Calculated properties

Arsenic on the oxygen site (site 1 of 6) in VBiZn2O6 (space group P-1) (1 of 24 replaced) was studied in DSH, where its theoretical widest gap in the density of states around EF equals 2.144 eV, its theoretical gap between the highest occupied and lowest unoccupied levels equals 2.144 eV, its net μ_spin per cell equals 1 Bohr magnetons and its maximum local spin moment equals 0.391 Bohr magnetons. Experimentally, undoped VBiZn2O6 (P-1) has a band gap of 2.4 eV (powder, diffuse reflectance).